## Ba₂HfPbO₆ in P4/mmm, pressure: 8 GPa
PBE results
calculated energy gap: 0.92 eV

## La2OSe2 in Pnma
HSE06 results
calculated energy gap: 2.53 eV

## IrPtCu9Al in Imm2
PW91 results
calculated energy gap: 0.00 eV

## vacancy-ordered double perovskite cesium tellurium chloride, -2.4% uniaxial deformation along [110], cell otherwise fixed
HSE06 results
calculated energy gap: 3.53 eV
observed: unstrained Cs2TeCl6 (Fm-3m): optical gap 3.15 eV (powder, 300 K, UV-vis absorption)

## zhangpeishanite (BaFCl)
GW (G₀W₀@PBE) results
calculated energy gap: 8.20 eV

## rhenium (Re) in P6₃/mmc, +1% [0001] uniaxial strain
PBE results
calculated energy gap: 0.00 eV
observed: unstrained Re (phase not stated): band gap 0 eV (a metal, no gap)

## In4Ga4SSe7 in P3m1
HSE06@PBE results
calculated energy gap: 1.11 eV

## BaNCSCl in P21/m, +1.5% uniaxial strain along [010]
PBEsol results
calculated energy gap: 3.78 eV

## HfTi₃Si₄ in Pm, under biaxial strain of +1.5% in the (001) plane
SCAN results
calculated energy gap: 0.00 eV

## chalcopyrite cadmium germanium phosphide
HSE06@PBE results
calculated energy gap: 1.32 eV
observed: band gap 1.8 eV

## yttrium metaborate (YB₃O₆) in Ibam, under biaxial strain of +1.2% in the (100) plane
HSE06@PBE results
calculated energy gap: 6.99 eV

## In₃PSb₂ in I4/mmm, pressure: 3 GPa
PBE results
calculated energy gap: 0.00 eV

## KLaHf₂O₆ in Amm2
r2SCAN results
calculated energy gap: 4.08 eV

## MgZn₃O₄ in Cm, under biaxial strain of +1.2% in the (100) plane
PBEsol results
calculated energy gap: 1.26 eV
observed: MgZn3O4 (alloy, P63mc): band gap 3.83 eV (film, optical absorption)

## NaZnP in P4/nmm, +3% [001] uniaxial strain
PBE results
calculated energy gap: 0.82 eV

## BaPbTi2O6 in Pmm2
MS2 results
calculated energy gap: 2.30 eV